Simulation summary

- SrAgTeBr (No. 129): hybrid DFT (HSE06) volume 29 Å³/atom
- Ba$_4$Sr$_3$MgSi$_4$ (No. 6): MACE-MPA-0 (machine-learned potential) volume 34 Å³/atom
- K$_2$CdSbH (No. 11): DFT-LDA volume 26 Å³/atom
- zinc-blende boron monophosphide (No. 216): PET-MAD-S 1.6 (machine-learned potential) volume 12 Å³/atom [experiment: volume 11.68 Å³/atom (diffraction)]
- Co$_4$PtNi$_8$ (No. 12): EAM (force field) volume 11 Å³/atom
- Al$_3$AsSb$_2$ (No. 119): DFT (r2SCAN) volume 27 Å³/atom
- Ba4Na4Se3SF4 (I4mm): DFT (r2SCAN) volume 24 Å³/atom
- Y$_3$Pd$_2$Zn (No. 164): DFT (r2SCAN) volume 22 Å³/atom
- Sn$_3$Ge$_5$S$_2$Se$_4$Te$_2$ (No. 107): PET-OMat-S (machine-learned potential) volume 26 Å³/atom
- Hf2ZrRhAu2Al3 (Amm2): DFT (PBEsol) volume 18 Å³/atom
- ordered BaSn$_{0.75}$Ge$_{2.25}$ (No. 8): DFT (PBEsol) volume 25 Å³/atom
- ordered Ta$_{0.75}$Nb$_{0.25}$Ru (No. 139): optPBE-vdW volume 16 Å³/atom
- La$_3$YSb$_3$Bi (No. 71): DFT (r2SCAN) volume 34 Å³/atom
- W$_2$Mo$_2$Ru$_{10}$AgIr (No. 44): hybrid DFT (HSE06) volume 14 Å³/atom
- In$_4$AlP$_3$As$_2$ (No. 119): DFT (r2SCAN) volume 26 Å³/atom
- Sn₂SeSTe₂ (Pm): rVV10 volume 31 Å³/atom
- Mg$_2$Cd$_4$SSe$_5$ (No. 1): PBEsol+D3(BJ) volume 26 Å³/atom
- Mg3CdIr4Rh4Al4 (P-43m): DFT (PBEsol) volume 14 Å³/atom
- PbBiSbO6 (P312): hybrid DFT (HSE06) volume 15 Å³/atom
- Ru$_4$Rh$_3$ (No. 176): DFT (r2SCAN) volume 14 Å³/atom
- Fr$_2$NiF$_4$ (No. 139): PET-MAD-S 1.6 (machine-learned potential) volume 25 Å³/atom
- ZrTi$_2$Co$_2$Si$_3$ (No. 63): DFT (PBEsol) volume 14 Å³/atom
- bismuthinite (bismuth sulphide) (No. 62): rev-vdW-DF2 volume 25 Å³/atom [experiment: volume 25.35 Å³/atom (diffraction)]
- CdZn$_2$SSe$_2$ (No. 21): hybrid DFT (HSE06) volume 21 Å³/atom